Calculated properties

PdMg (P4/mmm), spin polarisation off by r²SCAN => volume 16 Å³ per atom [expt.: PdMg (Pm-3m): volume = 15.78 Å³/atom (diffraction)]
Bi3AsTe6 (R3m) by r²SCAN => volume 35 Å³ per atom
Ag2CaSiSe4 (I222) by HSE06 => volume 25 Å³ per atom
gadolinium tritelluride (GdTe3) (Cmcm) by optB86b-vdW => volume 30 Å³ per atom
BiIr2Nd5 (I4/mcm) by r²SCAN => volume 28 Å³ per atom
wurtzite gallium(III) arsenide by r²SCAN => volume 23 Å³ per atom [expt.: GaAs (F-43m): volume = 22.59 Å³/atom (diffraction)]
Ni31Si12 (P321) by GGA-PBEsol => volume 11 Å³ per atom [expt.: volume = 11.01 Å³/atom (diffraction)]
Co5Sr6O15 (R32) by r²SCAN => volume 12 Å³ per atom [expt.: volume = 12.74 Å³/atom (diffraction)]